Computed values

cubic Ca6HfO8 (Fm-3m, cubic) by r²SCAN => volume 14.4 Å³/atom
monoclinic Ba3Ag2In4 (C2/m, monoclinic) by r²SCAN => volume 31.8 Å³/atom
trigonal RbHgRhF6 (P312, trigonal) by r²SCAN => volume 18.9 Å³/atom
Li6OF4 (Cmcm) by r²SCAN => volume 8.2 Å³/atom
La3SnN (P63/mmc) by r2SCAN+rVV10 => volume 26.5 Å³/atom
orthorhombic Sc5Al2Te2 (Cmce, orthorhombic) by r²SCAN => volume 22.8 Å³/atom
orthorhombic Y4GeCSb (Cmcm, orthorhombic) by r²SCAN => volume 24.8 Å³/atom
Sr2RhPt3In4 (P-4m2) by r²SCAN => volume 23.0 Å³/atom
Fe5Co6Ir (Cmmm) by r²SCAN => volume 11.7 Å³/atom
CuAl8 (I4/mmm) by r²SCAN => volume 15.4 Å³/atom
orthorhombic Sc3Zr13 (Amm2, orthorhombic) by r²SCAN => volume 23.5 Å³/atom
rhombohedral InHf4S8 (R-3m, rhombohedral) by r2SCAN+rVV10 => volume 25.4 Å³/atom
trigonal Hf6O (P-31m, trigonal) by r²SCAN => volume 19.4 Å³/atom
KV2O4(IO3)3 (Ima2) by r²SCAN => volume 15.1 Å³/atom [lab value: volume 15.30 Å³/atom (293 K, diffraction)]
tetragonal Zr2Zn (I4/mcm, tetragonal) by r²SCAN => volume 20.0 Å³/atom
cubic Ni7Pd (Fm-3m, cubic) by r²SCAN => volume 11.2 Å³/atom
trigonal KPa(PO4)2 (P-3, trigonal) by r²SCAN => volume 16.5 Å³/atom
monoclinic K3DySc2Te6 (C2/m, monoclinic) by r2SCAN+rVV10 => volume 32.9 Å³/atom
monoclinic Mg2Ag5In3 (C2/m, monoclinic) by r²SCAN => volume 20.3 Å³/atom
rhombohedral LaAgO3 (R-3c, rhombohedral) by r²SCAN => volume 13.5 Å³/atom
triclinic C14H18F4I2N2S2 (P-1, triclinic) by r2SCAN+rVV10 => volume 10.6 Å³/atom [lab value: volume 11.21 Å³/atom (180 K, diffraction)]
tetragonal Sr2Cu4Ga3Al (P-4m2, tetragonal) by r²SCAN => volume 18.8 Å³/atom
rhombohedral SrLa2Co (R-3m, rhombohedral) by r²SCAN => volume 37.2 Å³/atom
tetragonal AgCu3Cl4 (I-42m, tetragonal) by r²SCAN => volume 20.9 Å³/atom
monoclinic NaAs2S3 (Cm, monoclinic) by r2SCAN+rVV10 => volume 26.5 Å³/atom
triclinic Ag2SnAsS4 (P1, triclinic) by r²SCAN => volume 21.2 Å³/atom
Mg2InTi3S8 (R-3m) by r²SCAN => volume 20.6 Å³/atom
tetragonal Sr2Au3Zn4Bi (P-4m2, tetragonal) by r²SCAN => volume 22.5 Å³/atom
tetragonal IrPt4Cu3 (I4/mmm, tetragonal) by r²SCAN => volume 13.8 Å³/atom
C12H14N2O3S (P-1) by r2SCAN+rVV10 => volume 9.2 Å³/atom
monoclinic Hf5TaN6 (C2/m, monoclinic) by r²SCAN => volume 11.4 Å³/atom
CaSiF6·2H2O (P21/c) by r²SCAN => volume 9.6 Å³/atom